Computed values

SbInTe₂ (space group R-3m) was studied in BEEF-vdW, where its volume equals 34.5 A^3/atom. Na₂LiRhCl₆ (space group R3) (under uniaxial strain of +0.8% in the [0001] direction) was studied in MACE-MPA-0 (machine-learned potential), where its volume equals 25.0 A^3/atom. TaCo (space group Cmcm) was studied in MACE-MPA-0 (machine-learned potential), where its volume equals 14.2 A^3/atom. Within vdW-DF2, V2Pd5Rh (space group I4/mmm) is found to have a volume of 15.9 A^3/atom. K₄CdBi₂ (space group R-3m) was studied in PET-OMat-S (machine-learned potential), where its volume equals 48.7 A^3/atom. Within hybrid DFT (HSE06), EuAgSeF (space group P4/nmm) (under uniaxial strain of +1% in the [110] direction) is found to have a volume of 20.3 A^3/atom. In experiments on unstrained EuAgSeF (P4/nmm), the volume is 19.89 Å³/atom (293 K, diffraction). beta-HgS (under uniaxial strain of +0.5% in the [001] direction) was studied in DFT-PBEsol, where its volume equals 25.6 A^3/atom. Experimentally, unstrained HgS (F-43m) has a volume of 25.05 Å³/atom (diffraction). LiYRhSb (space group F-43m) was studied in TM, where its volume equals 17.7 A^3/atom.